zirconium chromium arsenide Zr₆CrAs₂ (P-62m), pressure: 10 GPa
functional: PBEsol+DMFT
maximum PM-phase persistent d-shell moment: 0.257 Bohr magnetons
largest instantaneous d-electron local moment: 1.985 Bohr magnetons
quasi-particle mass in units of the bare band mass: 1.053

strontium calcium tin oxide SrCaSn₂O₆ (P4/mmm)
functional: SCAN+rVV10
remark: doubtful
harmonic mean of the directional hole effective masses: 1.024 m0

hafnium scandium gallium nitride Hf₄ScGaN₂ (P-6m2), uniaxially strained by +2% along [1-100], zero transverse strain
functional: PET-MAD-S 1.6 (machine-learned potential)
energy difference ΔE with respect to the unstrained lattice: 5.301 meV per atom
axial stress under uniaxial loading (tensile positive): 5.043 GPa

Al₃Cu₂CoNbScLi (Pm)
functional: r²SCAN
density of states N(E) averaged over approximately EF ± 0.2 eV: 0.699 states/eV per atom
shear modulus (VRH average): 46.21 GPa
modulus of elasticity (Hill average): 120.9 GPa
Hill-averaged Poisson ratio: 0.308
polycrystalline P-wave velocity: 5.755 km s⁻¹
speed of sound (shear waves, polycrystal): 3.029 km s⁻¹

Zn₂Cd₅Se₃Te₄ (R3m), +2.25% shear deformation between [1-100] and [11-20]
functional: MACE-MPA-0 (machine-learned potential)
energy difference ΔE with respect to the unstrained lattice: 0.844 meV per atom
shear component of the stress tensor: 0.377 GPa

ReTa₂S₄Se₂ (P3m1)
functional: BEEF-vdW
remark: doubtful: the cell isn't fully relaxed
density of states N(E) averaged over approximately EF ± 0.2 eV: 0.823 states/eV per atom
maximum site-projected spin moment: 0.000 Bohr magnetons

C₅H₇N₁₁O₆ (P-1), pressure: 1 GPa
functional: HSE06+D3(BJ)
remark: doubtful: the cell isn't fully relaxed
V/N: 9 A^3/atom
lab value: C5H7N11O6 (P-1) at ambient pressure: volume 9.97 Å³/atom (150 K, diffraction)

potassium mercury fluoride KHgF₃ (Pm-3m)
functional: GGA-PBEsol
formation energy: -1.9 eV/atom

thallium ytterbium fluoride TlYbF₃ (Pm-3m)
functional: r²SCAN
remark: doubtful: two programs disagree under PBEsol
formation energy: -3.5 eV/atom

Sn₄HfS₄Se₆ (P3m1), +1% (0001) biaxial strain
functional: SevenNet-0+D3(BJ) (machine-learned potential)
energy difference ΔE with respect to the unstrained lattice: 1.698 meV per atom
mean in-plane stress σ∥ (positive = tensile): 1.123 GPa

Ru₂Mn₂Ti₂ZrHf (P-4m2)
functional: r²SCAN
remark: doubtful; without LO-TO splitting
top zone-centre optical mode: 252 cm^-1

TaCo (P4/nmm)
functional: SCAN+rVV10
remark: doubtful: a missing or small moment may come from starting with too little spin, or none
density of states N(E) averaged over approximately EF ± 0.2 eV: 1.154 states/eV per atom
Fermi-surface average of vF: 2.800 10⁵ m/s

Mg₃BN₃ (P4/mmm), +1% axial strain in the [001] direction
functional: evGW0@r²SCAN
calculated smallest valence-to-conduction band gap at the same k-point: 2.318 eV

gallium aluminum arsenide GaAlAs₂ (P3m1)
functional: GGA-PBEsol
wavenumber of the lowest-lying optical phonon at the Brillouin zone centre (negative if imaginary): 39.66 cm^-1

GaIn₃TeSe₂S (Pm)
functional: r²SCANh
calculated band-gap energy: 1.5 eV

MoReS4 (P-6m2), at 1 GPa
functional: r²SCAN+rVV10
calculated band-gap energy: 0.0 eV

vanadium nickel silicide VNiSi (Pnma), -3% (010) biaxial strain
functional: BLYP
density of states N(E) averaged over approximately EF ± 0.4 eV: 0.826 states/eV per atom

CaRh3Sn2 (P6/mmm)
functional: PBEsol+DMFT
maximum PM-phase persistent d-shell moment: 0.048 Bohr magnetons
largest instantaneous d-electron local moment: 1.116 Bohr magnetons
quasi-particle mass in units of the bare band mass: 1.104

CsSn2Br5 (I4/mcm), +1.5% uniaxial strain along [110]
functional: GGA-PBEsol
remark: doubtful
harmonic mean of the directional hole effective masses: 1.634 m0

TeP₂O₆F₂ (P-3), +1% (0001) biaxial strain
functional: optPBE-vdW
energy difference ΔE with respect to the unstrained lattice: 0.229 meV per atom
mean in-plane stress σ∥ (positive = tensile): 0.469 GPa

CdGeS2 (P4/mmm)
functional: r²SCAN
elastic modulus C33: 156.6 GPa
elastic modulus C44: 32.45 GPa
Hill-averaged Poisson ratio: 0.267
polycrystalline P-wave velocity: 5.045 km s⁻¹
speed of sound (shear waves, polycrystal): 2.844 km s⁻¹
Debye temperature from elastic wave velocities: 347.1 K

Co6PtGe4 (P3m1), +1.5% biaxial strain in the (0001) plane
functional: GGA-PBEsol
density of states N(E) averaged over approximately EF ± 0.4 eV: 1.093 states/eV per atom
spin polarization near EF: -37.37 %
maximum site-projected spin moment: 1.399 Bohr magnetons
energy difference ΔE with respect to the unstrained lattice: 5.209 meV per atom
mean in-plane stress σ∥ (positive = tensile): 4.429 GPa

Zn₂Cd₃Se₃Te₂ (Cm), -2.25% axial strain in the [100] direction
functional: r²SCAN
lattice parameter a: 22.05 Å
b lattice parameter: 4.322 Å
c-axis lattice parameter: 6.173 Å
calculated density: 5.616 g/cc
mean nearest-neighbour distance: 2.563 Å
minimum distance from Se to its nearest neighbors: 2.449 Å

TaSiC2 (P3m1), +1.6% biaxial strain in the (0001) plane
functional: r²SCAN
εzz (z normal to the (0001) plane): -1.089 %